Benchmark for C4H4N6 (Fdd2)

Volume
- calculated, r2SCAN+rVV10: 10.18 Å³/atom
- measured: 10.66 Å³/atom (173 K, diffraction)